Computed values

DFT (r2SCAN) run on CsRbCaH₄ (I4mm) finished: cell length a = 4.539 angstrom, c = 15.20 angstrom, mass per unit volume = 2.785 g/cm3, mean nearest-neighbor separation = 2.505 angstrom, shortest Cs nearest-neighbour distance = 3.034 angstrom, longest Cs–neighbour distance in the first coordination sphere = 3.249 angstrom
r²SCAN+rVV10 run on FeC₂N₂S₂ (C2/m) (remark: not the ground state) finished: cell length a = 10.55 angstrom, length of lattice vector b = 3.687 angstrom, c = 6.110 angstrom, mass per unit volume = 2.481 g/cm3, mean nearest-neighbor separation = 1.422 angstrom, lattice parameter β (conventional cell) = 104.3 °; vs measured: a = 10.63, b = 3.742, c = 6.168 Å (10 K, neutron powder diffraction, on the paper's own axes)
DFT (PBEsol) run on cadmium cyanamide (R-3m), -0.75% uniaxial strain along [1-100] finished: cell length a = 3.518 angstrom, c = 14.55 angstrom, mass per unit volume = 4.843 g/cm3, mean nearest-neighbor separation = 1.515 angstrom, shortest N nearest-neighbour distance = 1.235 angstrom, longest N–neighbour distance in the first coordination sphere = 1.235 angstrom; vs measured: unstrained CdCN2 (R-3m): a = 3.532, c = 14.555 Å (diffraction)
DFT (PBEsol) run on CaPAs (P21/m) finished: cell length a = 4.477 angstrom, length of lattice vector b = 3.646 angstrom, c = 7.930 angstrom, mass per unit volume = 3.864 g/cm3, mean nearest-neighbor separation = 2.554 angstrom, average distance between Ca and its 12 nearest neighbours = 3.191 angstrom
DFT (r2SCAN) run on V₅RuGe₂ (P-4m2) finished: cell length a = 4.706 angstrom, c = 4.758 angstrom, mass per unit volume = 7.897 g/cm3, mean nearest-neighbor separation = 2.420 angstrom
DFT (r2SCAN) run on ordered Ag₂Si₀.₅Ge₀.₅Se₃ (Cm) finished: cell length a = 7.405 angstrom, length of lattice vector b = 12.20 angstrom, c = 7.406 angstrom, mass per unit volume = 5.518 g/cm3, mean nearest-neighbor separation = 2.415 angstrom, lattice parameter β (conventional cell) = 115.2 °
r²SCAN+D3(BJ) run on InGa₅Te₃Se₃ (Cm), -1% uniaxial strain along [010] finished: cell length a = 17.27 angstrom, length of lattice vector b = 3.927 angstrom, c = 10.36 angstrom, mass per unit volume = 5.276 g/cm3, mean nearest-neighbor separation = 2.511 angstrom, shortest In nearest-neighbour distance = 2.606 angstrom
DFT (r2SCAN) run on Cu2HgSnTe4 (I-42m) finished: cell length a = 6.259 angstrom, c = 12.37 angstrom, mass per unit volume = 6.560 g/cm3, mean nearest-neighbor separation = 2.644 angstrom; vs measured: a = 6.191 Å (tetragonal), density 6.81 g/cm³ (tetragonal, calculated from X-ray cell)
DFT (r2SCAN) run on MnIrCoGe (F-43m), at 12 GPa finished: cell length a = 5.827 angstrom, mass per unit volume = 12.71 g/cm3, mean nearest-neighbor separation = 2.523 angstrom, shortest Co nearest-neighbour distance = 2.523 angstrom, longest Co–neighbour distance in the first coordination sphere = 2.523 angstrom, relative volume variation = -4.819 %
DFT (r2SCAN) run on La₂Rh₂Ag (P2/m) finished: cell length a = 4.026 angstrom, length of lattice vector b = 3.881 angstrom, c = 7.839 angstrom, mass per unit volume = 8.293 g/cm3, mean nearest-neighbor separation = 2.788 angstrom, lattice parameter β (conventional cell) = 104.8 °
DFT (r2SCAN) run on TaVGa (Imma), +0.5% biaxial strain in the (100) plane finished: cell length a = 4.923 angstrom, length of lattice vector b = 5.074 angstrom, c = 7.291 angstrom, mass per unit volume = 11.00 g/cm3, mean nearest-neighbor separation = 2.638 angstrom, shortest V nearest-neighbour distance = 2.462 angstrom
hybrid DFT (HSE06) run on Mg4MnSe2Te3 (Imm2) (remark: not the ground state) finished: cell length a = 4.435 angstrom, length of lattice vector b = 4.434 angstrom, c = 30.95 angstrom, mass per unit volume = 3.781 g/cm3, mean nearest-neighbor separation = 2.686 angstrom
DFT (r2SCAN) run on BaSrPb4Te6 (C2/m), -2.4% uniaxial strain along [010] finished: cell length a = 8.210 angstrom, length of lattice vector b = 13.81 angstrom, c = 8.192 angstrom, mass per unit volume = 6.864 g/cm3, mean nearest-neighbor separation = 3.243 angstrom, shortest Pb nearest-neighbour distance = 3.200 angstrom
DFT (r2SCAN) run on Cd₇S₅Te₂ (R3m) finished: cell length a = 4.288 angstrom, c = 73.78 angstrom, mass per unit volume = 5.099 g/cm3, mean nearest-neighbor separation = 2.581 angstrom
DFT (r2SCAN) run on Nb8Ni3Ru (C2/m), -3% biaxial strain in the (001) plane finished: cell length a = 8.218 angstrom, length of lattice vector b = 7.058 angstrom, c = 6.674 angstrom, mass per unit volume = 9.209 g/cm3, mean nearest-neighbor separation = 2.626 angstrom, shortest Ni nearest-neighbour distance = 2.627 angstrom
DFT (r2SCAN) run on Nb2InC (R3m) finished: cell length a = 3.166 angstrom, c = 21.83 angstrom, mass per unit volume = 8.223 g/cm3, mean nearest-neighbor separation = 2.400 angstrom; vs measured: Nb2InC (P63/mmc): density 8.29 g/cm³ (X-ray diffraction)
DFT (r2SCAN) run on rhombohedral lanthanum aluminate finished: cell length a = 5.364 angstrom, c = 13.10 angstrom, mass per unit volume = 6.529 g/cm3, mean nearest-neighbor separation = 2.025 angstrom, shortest O nearest-neighbour distance = 1.901 angstrom, longest O–neighbour distance in the first coordination sphere = 1.901 angstrom; vs measured: a = 3.79 Å (rhombohedrally distorted perovskite, pseudo-cubic cell), density 6.51 g/cm³ (rhombohedral perovskite)
DFT (r2SCAN) run on ordered BaAgAs₀.₅P₀.₅ (P-6m2) finished: cell length a = 4.567 angstrom, c = 8.973 angstrom, mass per unit volume = 6.109 g/cm3, mean nearest-neighbor separation = 2.905 angstrom, average distance between Ag and its 3 nearest neighbours = 2.637 angstrom
DFT (r2SCAN) run on AlB₃P₄ (Cm) finished: cell length a = 11.22 angstrom, length of lattice vector b = 3.347 angstrom, c = 5.920 angstrom, mass per unit volume = 2.776 g/cm3, mean nearest-neighbor separation = 2.013 angstrom, lattice parameter β (conventional cell) = 99.44 °
DFT (r2SCAN) run on anti-NiAs-type niobium nitride, at 2.5 GPa finished: cell length a = 2.962 angstrom, c = 5.567 angstrom, mass per unit volume = 8.394 g/cm3, mean nearest-neighbor separation = 2.205 angstrom, shortest N nearest-neighbour distance = 2.205 angstrom, longest N–neighbour distance in the first coordination sphere = 2.205 angstrom; vs measured: NbN (fcc, Fm-3m) at ambient pressure: density 8.4 g/cm³ (298 K); NbN (hexagonal, P63/mmc) at ambient pressure: a = 2.968, c = 5.548 Å
hybrid DFT (HSE06) run on Ba2LaTaO6 (C2/m) finished: cell length a = 10.51 angstrom, length of lattice vector b = 6.088 angstrom, c = 6.148 angstrom, mass per unit volume = 7.125 g/cm3, mean nearest-neighbor separation = 2.176 angstrom, lattice parameter β (conventional cell) = 125.1 °
r²SCAN+D3(BJ) run on C₆N₆O₃ (P6₃/m) (remark: doubtful) finished: cell length a = 9.104 angstrom
DFT (PBEsol) run on gadolinium oxyselenide (P-3m1) finished: cell length a = 3.852 angstrom, c = 6.814 angstrom, mass per unit volume = 8.070 g/cm3, mean nearest-neighbor separation = 2.428 angstrom, average distance between Se and its 6 nearest neighbours = 2.972 angstrom; vs measured: a = 3.891, c = 6.883 Å (single crystal, single-crystal diffraction)
DFT (r2SCAN) run on ordered Mg₀.₂₅Cd₀.₅Hg₀.₂₅S (P3m1) finished: cell length a = 4.138 angstrom, c = 13.43 angstrom, mass per unit volume = 4.821 g/cm3, mean nearest-neighbor separation = 2.514 angstrom
DFT (r2SCAN) run on Sc5Nb2O12 (C2/m), -1.5% biaxial strain in the (100) plane finished: cell length a = 11.78 angstrom, length of lattice vector b = 5.536 angstrom, c = 6.932 angstrom, mass per unit volume = 4.628 g/cm3, mean nearest-neighbor separation = 2.038 angstrom, shortest Sc nearest-neighbour distance = 2.027 angstrom
DFT (r2SCAN) run on ZrAuAg₂ (I-4m2) finished: cell length a = 4.460 angstrom, c = 7.373 angstrom, mass per unit volume = 11.41 g/cm3, mean nearest-neighbor separation = 2.893 angstrom
DFT (r2SCAN) run on ordered Ga₀.₂₅Al₀.₇₅N (C2/m), -3% biaxial strain in the (001) plane finished: cell length a = 9.293 angstrom, length of lattice vector b = 2.801 angstrom, c = 5.079 angstrom, mass per unit volume = 5.250 g/cm3, mean nearest-neighbor separation = 1.973 angstrom, shortest N nearest-neighbour distance = 1.959 angstrom
r²SCAN+D3(BJ) run on As2SSe2 (C2/m) finished: cell length a = 13.71 angstrom, length of lattice vector b = 3.670 angstrom, c = 9.440 angstrom, mass per unit volume = 4.779 g/cm3, mean nearest-neighbor separation = 2.393 angstrom, lattice parameter β (conventional cell) = 96.02 °
r²SCAN+D3(BJ) run on C₂H₃AgClN (P2₁/m), at 4.5 GPa finished: cell length a = 3.501 angstrom, length of lattice vector b = 5.705 angstrom, c = 8.910 angstrom, mass per unit volume = 3.467 g/cm3, mean nearest-neighbor separation = 1.380 angstrom, shortest Cl nearest-neighbour distance = 2.367 angstrom
DFT (r2SCAN) run on CuAl (Pm-3m) finished: cell length a = 2.957 angstrom, mass per unit volume = 5.815 g/cm3, mean nearest-neighbor separation = 2.561 angstrom, shortest Cu nearest-neighbour distance = 2.561 angstrom, longest Cu–neighbour distance in the first coordination sphere = 2.561 angstrom; vs measured: CuAl (body-centered orthorhombic): density 5.13 g/cm³
DFT (r2SCAN) run on NbIr (P4/mmm), +1.6% biaxial strain in the (110) plane finished: cell length a = 2.854 angstrom, c = 3.933 angstrom, mass per unit volume = 14.79 g/cm3, mean nearest-neighbor separation = 2.790 angstrom, shortest Nb nearest-neighbour distance = 2.790 angstrom, longest Nb–neighbour distance in the first coordination sphere = 2.854 angstrom; vs measured: unstrained NbIr (L1_0, P4/mmm): density 15.2 g/cm³; unstrained NbIr (P4/mmm): a = 2.848, c = 3.859 Å (diffraction)
DFT (r2SCAN) run on ZnPbP₂ (I-42d), +3% biaxial strain in the (001) plane finished: cell length a = 5.912 angstrom, c = 11.25 angstrom, mass per unit volume = 5.651 g/cm3, mean nearest-neighbor separation = 2.466 angstrom, shortest Pb nearest-neighbour distance = 2.642 angstrom, longest Pb–neighbour distance in the first coordination sphere = 2.642 angstrom